[BEEF-vdW] BaV2O5(SeO3) in Pnma: volume = 15.2 Å³/atom; vs experimental value: volume 14.02 Å³/atom (296 K, diffraction)